- trigonal Se (P3121), P = 1.5 GPa: PBE+D3(BJ) a 3.948 Å, lattice parameter c 5.150 Å, volumetric mass density 5.660 g/cc, mean distance to the closest neighbouring atom 2.456 Å, minimum distance from Se to any other atom 2.456 Å; vs measured: Se (grey, hexagonal (A8), P3121) at ambient pressure: a = 4.364, c = 4.959 Å (293 K); Se (metallic, P3121) at ambient pressure: density = 4.79 g/cm³ (298 K)
- orthorhombic Y6CoNi (Pmc21): GGA-PBE a 9.541 Å, b-axis length 6.318 Å, lattice parameter c 6.919 Å
- corundum-type Ga2O3: GGA-PBEsol a 5.006 Å, lattice parameter c 13.46 Å, volumetric mass density 6.394 g/cc, mean distance to the closest neighbouring atom 1.932 Å, distance from gallium to the closest atom in its first coordination shell 1.932 Å, maximum distance from Ga to its first-shell neighbors 2.081 Å; vs measured: a = 4.979, c = 13.429 Å (α (corundum type), 297 K, X-ray diffraction), density = 6.4762 g/cm³ (α (corundum type), 297 K, X-ray density)
- CoNiGeSi (Pmc21), +1.5% uniaxial strain along [100]: GGA-PBE a 3.321 Å, b-axis length 5.874 Å, lattice parameter c 5.244 Å, volumetric mass density 7.088 g/cc, mean distance to the closest neighbouring atom 2.309 Å, distance from nickel to the closest atom in its first coordination shell 2.292 Å
- orthorhombic CoNiCuAl3 (Cmcm), P = 6 GPa: r²SCAN a 4.086 Å, b-axis length 8.357 Å, lattice parameter c 8.263 Å, volumetric mass density 6.171 g/cc, mean distance to the closest neighbouring atom 2.409 Å, distance from cobalt to the closest atom in its first coordination shell 2.388 Å
- monoclinic GdMoO4F (P21/c): PBE+U a 5.309 Å, b-axis length 12.54 Å, lattice parameter c 6.813 Å, β (conventional cell) 113.0 degrees
- hexagonal WMoN2 (P-6m2), P-6m2 configuration, 12% heteroatomic pairs: GGA-PBEsol a 2.835 Å, lattice parameter c 11.37 Å, volumetric mass density 12.91 g/cc, mean distance to the closest neighbouring atom 2.159 Å
- monoclinic Ge4SeTe3 (C2/m): r²SCAN a 13.80 Å, b-axis length 4.163 Å, lattice parameter c 7.190 Å, volumetric mass density 6.141 g/cc, mean distance to the closest neighbouring atom 2.903 Å, β (conventional cell) 99.88 degrees
- orthorhombic GeTe (Pnma): GGA-PBE a 12.13 Å, b-axis length 4.239 Å, lattice parameter c 4.311 Å, volumetric mass density 6.000 g/cc, mean distance to the closest neighbouring atom 2.889 Å; vs measured: GeTe (R3m): density = 6.14 g/cm³
- orthorhombic Sc6InN7 (Immm), P = 3 GPa: LDA a 3.149 Å, b-axis length 4.443 Å, lattice parameter c 21.96 Å, volumetric mass density 5.217 g/cc, mean distance to the closest neighbouring atom 2.196 Å, distance from nitrogen to the closest atom in its first coordination shell 2.169 Å
- monoclinic HfTiV2O8 (P2), P = 3 GPa: GGA-PBEsol a 5.361 Å, b-axis length 5.374 Å, lattice parameter c 5.447 Å, volumetric mass density 5.536 g/cc, mean distance to the closest neighbouring atom 1.908 Å, distance from vanadium to the closest atom in its first coordination shell 1.874 Å
- ilmenite-type MnGeO3 (R-3), P = 5 GPa: r²SCAN a 4.983 Å, lattice parameter c 14.19 Å, volumetric mass density 5.730 g/cc, mean distance to the closest neighbouring atom 1.905 Å, distance from manganese to the closest atom in its first coordination shell 2.066 Å, maximum distance from Mn to its first-shell neighbors 2.293 Å; vs measured: MnGeO3 (ilmenite, R-3): a = 5.015 Å (high-pressure phase); MnGeO3 (orthopyroxene (enstatite type), Pbca) at ambient pressure: density = 4.777 g/cm³ (X-ray lattice constants)
- cubic ScHfFe4 (F-43m): GGA-PBEsol a 6.857 Å, volumetric mass density 9.206 g/cc, mean distance to the closest neighbouring atom 2.563 Å
- Mn2CoAuP2 (Pmn21): GGA-PBE a 3.730 Å, b-axis length 6.218 Å, lattice parameter c 7.142 Å, volumetric mass density 8.576 g/cc, mean distance to the closest neighbouring atom 2.343 Å
- Ti3VO8 (Cm), -1% biaxial strain in the (001) plane: GGA-PBE a 12.16 Å, b-axis length 3.725 Å, lattice parameter c 6.645 Å, volumetric mass density 3.719 g/cc, mean distance to the closest neighbouring atom 1.839 Å, distance from vanadium to the closest atom in its first coordination shell 1.665 Å
- rhombohedral K2ClBr (R-3m), (0001) biaxial strain, ε = -3%: GGA-PBEsol a 4.368 Å, lattice parameter c 22.82 Å, volumetric mass density 2.556 g/cc, mean distance to the closest neighbouring atom 3.133 Å, distance from potassium to the closest atom in its first coordination shell 3.106 Å, maximum distance from K to its first-shell neighbors 3.213 Å
- tetragonal Re2Al (I4/mmm): GGA-PBEsol a 2.967 Å, lattice parameter c 9.614 Å, volumetric mass density 15.67 g/cc, mean distance to the closest neighbouring atom 2.626 Å; vs measured: a = 2.98, c = 9.58 Å (powder)
- monoclinic Bi2TaSbO8 (Cm): GGA-PBEsol a 14.97 Å, b-axis length 3.935 Å, lattice parameter c 5.537 Å, volumetric mass density 8.643 g/cc, mean distance to the closest neighbouring atom 2.016 Å, β (conventional cell) 90.43 degrees
- CoNi2RuSi4 (Pm), at 6 GPa: GGA-PBEsol a 5.356 Å, b-axis length 2.947 Å, lattice parameter c 5.973 Å, volumetric mass density 6.864 g/cc, mean distance to the closest neighbouring atom 2.280 Å
- cubic Ho2FeSe4 (Fd-3m): GGA-PBE a 11.45 Å
- monoclinic GeZr2O6 (C2), uniaxially strained by +0.5% along [001]: GGA-PBE a 9.934 Å, b-axis length 6.060 Å, lattice parameter c 6.440 Å, volumetric mass density 3.010 g/cc, mean distance to the closest neighbouring atom 1.852 Å, distance from oxygen to the closest atom in its first coordination shell 1.774 Å
- chalcopyrite AgInSe2 (I-42d): GGA-PBEsol a 6.061 Å, lattice parameter c 11.87 Å, volumetric mass density 5.796 g/cc, mean distance to the closest neighbouring atom 2.606 Å, distance from silver to the closest atom in its first coordination shell 2.606 Å, maximum distance from Ag to its first-shell neighbors 2.606 Å; vs measured: a = 6.102, c = 11.69 Å (chalcopyrite, 298 K), density = 5.82 g/cm³ (chalcopyrite, 298 K)
- CdPSe3 (R-3): r²SCAN+D3(BJ) a 6.518 Å, lattice parameter c 20.13 Å, volumetric mass density 5.117 g/cc, mean distance to the closest neighbouring atom 2.314 Å, distance from cadmium to the closest atom in its first coordination shell 2.815 Å, maximum distance from Cd to its first-shell neighbors 2.859 Å; vs measured: a = 6.512 Å (rhombohedral), density = 5.2 g/cm³ (rhombohedral, calculated from X-ray cell)
- PbWS3Se (P3m1), at 3 GPa: rev-vdW-DF2 a 3.440 Å, lattice parameter c 11.90 Å, volumetric mass density 7.708 g/cc, mean distance to the closest neighbouring atom 2.584 Å, mean bond length between the Pb site and its 6 nearest neighbours 2.757 Å
- monoclinic WMoGeSi3 (Cm), uniaxially strained by +3% along [100]: GGA-PBEsol a 8.801 Å, b-axis length 3.206 Å, lattice parameter c 6.458 Å, volumetric mass density 8.639 g/cc, mean distance to the closest neighbouring atom 2.604 Å, distance from germanium to the closest atom in its first coordination shell 2.649 Å
- orthorhombic In2TeS (Fmmm), (100) biaxial strain, ε = -1%: r²SCAN a 7.014 Å, b-axis length 11.63 Å, lattice parameter c 11.65 Å, volumetric mass density 5.439 g/cc, mean distance to the closest neighbouring atom 2.830 Å, distance from sulfur to the closest atom in its first coordination shell 2.505 Å
- hexagonal Mn2PAs (P-6m2): GGA-PBEsol a 3.416 Å, lattice parameter c 5.384 Å, volumetric mass density 6.584 g/cc, mean distance to the closest neighbouring atom 2.368 Å
- Sr2ZrPbO6 (P4/mmm): GGA-PBEsol a 4.185 Å, lattice parameter c 8.322 Å, volumetric mass density 6.490 g/cc, mean distance to the closest neighbouring atom 2.246 Å
- orthorhombic InBAsSb (Pmm2), (001) biaxial strain, ε = -1%: GGA-PBEsol a 3.394 Å, b-axis length 4.007 Å, lattice parameter c 6.490 Å, volumetric mass density 6.064 g/cc, mean distance to the closest neighbouring atom 2.272 Å, distance from boron to the closest atom in its first coordination shell 2.055 Å
- rhombohedral CdInGaO4 (R3m): GGA-PBEsol a 3.378 Å, lattice parameter c 27.04 Å, volumetric mass density 6.730 g/cc, mean distance to the closest neighbouring atom 2.037 Å
- rhombohedral ZnSnO3 (R3c), uniaxially strained by +0.75% along [0001]: GGA-PBE a 5.340 Å, lattice parameter c 14.33 Å, volumetric mass density 6.534 g/cc, mean distance to the closest neighbouring atom 2.034 Å, distance from zinc to the closest atom in its first coordination shell 2.024 Å, maximum distance from Zn to its first-shell neighbors 2.024 Å; vs measured: unstrained ZnSnO3 (R3c): a = 5.262, c = 14.003 Å (powder)
- WCrO6 (P4cc), at 2.5 GPa: GGA-PBEsol (remark: doubtful) a 4.933 Å, lattice parameter c 7.894 Å, volumetric mass density 5.738 g/cc, mean distance to the closest neighbouring atom 1.729 Å, mean bond length between the Cr site and its 5 nearest neighbours 1.742 Å